When TiAl₂ (space group Immm, no. 71) is calculated with r2SCAN meta-GGA, the magnetic moment per atom is 0.0 μ_B/atom. We ran HSE06 hybrid DFT on BaTi2N2Se2 (space group Immm) and found that its magnetic moment per atom is 0.0 μ_B/atom. We ran r2SCAN meta-GGA on NiAl₂ (space group Pnma, no. 62) and found that its magnetic moment per atom is 0.0 μ_B/atom. When LiRhV2O6 (space group Pnnm) is calculated with r2SCAN meta-GGA, the magnetic moment per atom is 0.2 μ_B/atom. We ran GGA-PBE on MgOH₃F₃ (space group R3c, no. 161) and found that its magnetic moment per atom is 0.0 μ_B/atom. We ran r2SCAN meta-GGA on NaPbScF₆ (space group C2/c, no. 15) and found that its magnetic moment per atom is 0.0 μ_B/atom. When Cs₄PbMnS₄ (space group I222, no. 23) is calculated with GGA-PBE, the magnetic moment per atom is 0.0 μ_B/atom. When Na₂AgHg (space group F4̄3m, no. 216) is calculated with r2SCAN meta-GGA, the magnetic moment per atom is 0.0 μ_B/atom. We ran HSE06 hybrid DFT on copper diphosphide (space group Pca2₁, no. 29) and found that its magnetic moment per atom is 0.0 μ_B/atom. We ran r²SCAN+U on YMn2O4 (space group P2/m) and found that its magnetic moment per atom is 0.0 μ_B/atom. When RePSe (space group P21/c) is calculated with r2SCAN meta-GGA, the magnetic moment per atom is 0.0 μ_B/atom. We ran rev-vdW-DF2 on LiCuTe (space group R-3m) and found that its magnetic moment per atom is 0.0 μ_B/atom. When Nb2Si (space group I4/mcm) is calculated with r2SCAN meta-GGA, the magnetic moment per atom is 0.0 μ_B/atom. When La₂OsI₂ (space group P3̄m1, no. 164) is calculated with r²SCAN+rVV10, the magnetic moment per atom is 0.0 μ_B/atom. When orthorhombic lithium borohydride is calculated with r2SCAN meta-GGA, the magnetic moment per atom is 0.0 μ_B/atom. When LuTiTaB₆ (space group P6̄m2, no. 187) is calculated with r2SCAN meta-GGA, the magnetic moment per atom is 0.0 μ_B/atom. We ran GGA-PBE on TiFe (space group Pm-3m) and found that its magnetic moment per atom is 0.0 μ_B/atom. When SrMgVN3 (space group Cc) is calculated with r2SCAN meta-GGA, the magnetic moment per atom is 0.0 μ_B/atom. We ran r2SCAN meta-GGA on YOsIrB₂ (space group C2/c, no. 15) and found that its magnetic moment per atom is 0.0 μ_B/atom. We ran r2SCAN meta-GGA on Y₂MgS₄ (space group Cmc2₁, no. 36) and found that its magnetic moment per atom is 0.0 μ_B/atom. When TaVW₂B₆ (space group Amm2, no. 38) is calculated with r2SCAN meta-GGA, the magnetic moment per atom is 0.0 μ_B/atom. We ran r2SCAN meta-GGA on TaO(PO4) (space group P4/n) and found that its magnetic moment per atom is 0.0 μ_B/atom. When YGe₂SbSe₆ (space group R3, no. 146) is calculated with rev-vdW-DF2, the magnetic moment per atom is 0.0 μ_B/atom. We ran r²SCAN+rVV10 on gold(I) bromide (space group Cmme, no. 67) and found that its magnetic moment per atom is 0.0 μ_B/atom. We ran r²SCAN+U on Ba₆Fe₂O₉ (space group Cmmm, no. 65) and found that its magnetic moment per atom is 0.0 μ_B/atom. When NiMn7O12 (space group C2/c) is calculated with r²SCAN+U, the magnetic moment per atom is 1.2 μ_B/atom. We ran r2SCAN meta-GGA on Mn3Cr2S6 (space group P-3m1) (remark: the magnetic order is undecided) and found that its magnetic moment per atom is 1.0 μ_B/atom. When Ba₂CdH₆ (space group Fm3̄m, no. 225) is calculated with HSE06 hybrid DFT, the magnetic moment per atom is 0.0 μ_B/atom. We ran GGA-PBE on Tl₄SnTe₃ (space group I4/mcm, no. 140) and found that its magnetic moment per atom is 0.0 μ_B/atom. We ran HSE06 hybrid DFT on CsFeO₂ (space group Pca2₁, no. 29) and found that its magnetic moment per atom is 0.0 μ_B/atom. When LuFe₂O₄ (space group R3̄m, no. 166) is calculated with r²SCAN+U, the magnetic moment per atom is 0.0 μ_B/atom. Measurements on it find a net moment of 0.414 μB/atom (a saturated moment, from the magnetisation). When B2 SmHg is calculated with GGA-PBE (remark: 4f moments left out), the magnetic moment per atom is 0.2 μ_B/atom.